{"compound": "Y2BAlN4", "space_group": "Pmm2", "method": "DFT-LDA", "volume [Å³/atom]": 11.9}
{"compound": "SnIn5AgCo", "space_group": "P4mm", "system": "1.5 GPa", "method": "r2SCAN meta-GGA", "net magnetic moment [μB/atom]": 0.10}
{"compound": "Ga4PAs3", "space_group": "Pmm2", "method": "GW (G0W0@PBE)", "calculated band gap [eV]": 1.60, "observed": "Ga4PAs3 (alloy, F-43m): band gap = 1.72 eV (film, photoluminescence)"}
{"compound": "LaBiAl2O6", "space_group": "I-42m", "method": "PET-OMat-S (machine-learned potential)", "remark": "without LO-TO splitting", "highest zone-center phonon frequency [cm-1]": 721}
{"compound": "W3TaS8", "space_group": "Pmm2", "system": "+2% (010) biaxial strain", "method": "r2SCAN+D3(BJ)", "longest distance from W to its first shell of neighbours [Å]": 2.429, "strain normal to the (010) plane [%]": -0.598}
{"compound": "RbAlO2", "space_group": "Fd-3m", "system": "+0.8% biaxial strain in the (111) plane", "method": "HSE06@PBE", "calculated band gap [eV]": 4.97}
{"compound": "phoenicochroite (Pb2CrO5)", "system": "uniaxial strain ∥ [100]: -0.8%", "method": "r2SCAN meta-GGA", "energy relative to the unstrained cell [meV/atom]": 0.233, "uniaxial stress, positive in tension [GPa]": -0.572}
{"compound": "NbVO4", "space_group": "I-4m2", "system": "-2.25% uniaxial deformation along [001], cell otherwise fixed", "method": "DFT (PBE)", "calculated band gap [eV]": 0.00}
{"compound": "Ti2SrPbO6", "space_group": "Fm-3m", "method": "revPBE", "calculated band gap [eV]": 2.01, "observed": "Pb0.5Sr0.5TiO3 (alloy): optical gap = 3.55 eV (film)"}
{"compound": "Zr3Ge3N8", "space_group": "R3", "method": "DFT (PBEsol)", "mean electron effective mass [m_e]": 2.22}
{"compound": "Pb2SiGe3", "space_group": "P3m1", "system": "constrained to the Sn2SiGe3 lattice", "method": "DFT (PBEsol)", "density of states within about 0.2 eV of the Fermi level [states/eV per atom]": 0.120}
{"compound": "W3MoSe8", "system": "two-dimensional crystal, isotropic in-plane strain of +2%", "method": "SevenNet-l3i5 (machine-learned potential)", "energy relative to the unstrained cell [meV/atom]": 10.56, "mean in-plane stress, positive in tension [N/m]": 2.552}
{"compound": "GeSnO4", "space_group": "Cmmm", "method": "WC", "volume [Å³/atom]": 11.1}
{"compound": "anatase-type ZrO2", "space_group": "I41/amd", "system": "-1% (110) biaxial strain", "method": "DFT (PBEsol)", "remark": "without LO-TO splitting", "highest zone-center phonon frequency [cm-1]": 623, "observed": "unstrained ZrO2 (monoclinic, P21/c): highest zone-centre phonon = 753 cm⁻¹ (powder, Raman spectroscopy)"}
{"compound": "In2BSb3", "space_group": "P-3m1", "method": "PET-OMAD-S (machine-learned potential)", "volume [Å³/atom]": 23.2}
{"compound": "Li2HCl", "space_group": "R-3m", "system": "uniaxial strain ∥ [1-100]: +1%", "method": "DFT (PBEsol)", "mean transverse strain [%]": -0.265}